Computed values

In experiments on Cd0.5Zn0.5S0.5Se0.5 (wurtzite, P63mc), the band gap is 2.45 eV (film, 300 K, optical transmission). PBEsol+D3(BJ) predicts that ordered Cd0.5Zn0.5S0.5Se0.5 in P3m1 (ε_biax = -0.75% in the (0001) plane) has a calculated lowest direct band-gap energy E_dir of 0.658 eV.

r2SCAN+D3(BJ) predicts that SnCuO2 in P4/nmm has an average DOS within approximately ±0.2 eV of the Fermi level of 0.363 states/eV per atom.

GFN1-xTB (tight binding) gives ordered Sn0.625Si0.375 in R3m a Hill shear modulus of 19.71 GPa, an isotropic Young's modulus in the Voigt–Reuss–Hill (VRH) scheme of 53.49 GPa, a C11 of 91.92 GPa, a C12 of 49.84 GPa, a C13 of 45.11 GPa and a C33 of 96.42 GPa.

GGA-PBEsol predicts that Hg3SSeTe in Imm2 (at the lattice parameters of Pb3SSeTe) (remark: doubtful) has an average DOS within approximately ±0.2 eV of the Fermi level of 0.357 states/eV per atom.

SCAN gives a sheet of HfSn2S5Se (+1.5% biaxial strain in its plane) a calculated band gap of 1.07 eV.

PW91 predicts that LaYO3 in R-3c has a calculated band gap of 4.21 eV.

RPBE gives MgNb2Se6 in P42/mnm an average DOS within approximately ±0.4 eV of the Fermi level of 0.360 states/eV per atom.

As measured, Se (P21/c) at ambient pressure has a volume of 30.28 Å³/atom (diffraction). GGA-PBE gives elemental selenium (Se) in Pm-3m (at 1 GPa) an average volume per atom of 22.3 Å³/atom.

GGA-PBE gives Sr2Zn3O5 in Immm (at 4 GPa) an average volume per atom of 12.9 Å³/atom.

As measured, Si3N4 (P63/m) has a volume of 10.39 Å³/atom (200 K, diffraction). vdW-DF-cx gives beta-Si3N4 in P63/m an average volume per atom of 10.6 Å³/atom.

GGA-PBE gives Hf2Zr2Cr3Fe5 in P63/mmc a calculated band gap on the k-point mesh, which may exceed the true gap (0 if below 0.1 eV) of 0.00 eV.

PBE+D3(BJ) predicts that Sr2FeO2Br2 in I4/mmm has an average DOS within approximately ±0.2 eV of the Fermi level of 0.267 states/eV per atom, a spin polarisation near the Fermi level of -72.50 % and a max. atomic spin moment ms of 3.171 μ_B.